Computed values

Within r2SCAN, the Au-Ag compound AuAg2 (C2/m) (biaxially strained by -2.25% in the (001) plane) is found to have a volume per atom of 17.1 Å3/atom.
Within HSE06, the Ti-Ag compound Ti3Ag (Pm-3n) (biaxially strained by -3% in the (001) plane) is found to have a volume per atom of 16.1 Å3/atom. Measurements on unstrained Ti3Ag (P4/mmm) find a volume of 17.31 Å³/atom (diffraction).
Within HSE06, GdGaO3 (R-3c) is found to have a volume per atom of 11.2 Å3/atom.
Within r2SCAN, the strontium rhenium germanide SrReGe (P4/nmm) is found to have a volume per atom of 25.7 Å3/atom.
Within HISS, the Mo-Ru-Rh-Al compound Mo5RuRhAl (Pmm2) is found to have a volume per atom of 14.6 Å3/atom.
Within HSE06, Cu2SiSe3 (Imm2) is found to have a volume per atom of 21.0 Å3/atom.
Within r²SCAN+rVV10+SOC, the Ba-Ga-Al compound BaGa3Al (I4mm) is found to have a volume per atom of 22.3 Å3/atom.
the Mg-Mn-Hf-Ir compound Mg2MnHf3Ir6 (Immm) was studied in r2SCAN, where its volume per atom equals 15.9 Å3/atom.